Task: estimate the PBEsol result for tetragonal MgZn3O4 (space group I-42m) ((001) in-plane biaxial strain of +1.5%).
Answer: theoretical band gap 1.22 eV
As measured, MgZn3O4 (alloy, P63mc) has a band gap of 3.83 eV (film, optical absorption).

Q: What does revPBE give for trigonal ScAlN2 (space group P3m1) (at p = 5 GPa) (remark: doubtful)?
A: The electron effective mass m* is 0.77 mₑ.